[r²SCAN+rVV10] tetragonal HgIn2Se4 (I-42m): volume = 28 Å³/atom; vs measured: HgIn2Se4 (I-4): volume 28.00 Å³/atom (diffraction)
[r²SCAN+U] Cu2Sc2O5 (Pna21): volume = 11 Å³/atom; vs measured: volume 11.26 Å³/atom (diffraction)
[r²SCAN+rVV10] GaHfSe3 (R3m): volume = 24 Å³/atom
[r²SCAN+rVV10] triclinic As6S5 (P1): volume = 26 Å³/atom
[r²SCAN+rVV10] tetragonal Sn9Te8 (P4/m): volume = 33 Å³/atom
[HSE] monoclinic NaCuO2 (C2/m): volume = 11 Å³/atom
[HSE] tetragonal Zn4AsS2Cl (I-4): volume = 22 Å³/atom
[r²SCAN] tetragonal Ta2Ru3Te (I4/mmm): volume = 20 Å³/atom
[r²SCAN] Ti3VIr2O (Fd-3m): volume = 14 Å³/atom
[r²SCAN+rVV10] hexagonal K2Ca3Pt9P7 (P-6): volume = 17 Å³/atom
[HSE] Ga4Al2O9 (P-3c1): volume = 9 Å³/atom
[r²SCAN+rVV10] orthorhombic Sr2PtO3 (Imm2): volume = 15 Å³/atom
[r²SCAN] LaRhSi3 (I4mm): volume = 18 Å³/atom
[r²SCAN] monoclinic Pt3In5 (C2/m): volume = 21 Å³/atom
[r²SCAN+D4] Bi2ZnO4 (Ccce): volume = 16 Å³/atom
[HSE] triclinic Tl2Sr11Zn23O36 (P1), no spin: volume = 13 Å³/atom
[r²SCAN] orthorhombic CsTa2WTeSe3S2 (Amm2): volume = 28 Å³/atom
[r²SCAN] tetragonal Hf7Pd35Te12 (I4/mmm): volume = 20 Å³/atom
[r²SCAN+rVV10] tetragonal Zn2InNbN4 (I-42m): volume = 13 Å³/atom
[r²SCAN] Cs2HfTa3O9F3 (P213): volume = 17 Å³/atom
[r²SCAN] triclinic In7HfGe7BO28 (P1), no spin: volume = 13 Å³/atom
[r²SCAN+rVV10] tetragonal CsNb16Si4Te16 (P4/m): volume = 28 Å³/atom
[r²SCAN] tetragonal Ti4WC5 (I4/m): volume = 10 Å³/atom
[r²SCAN] trigonal CoPt2 (P-3m1): volume = 14 Å³/atom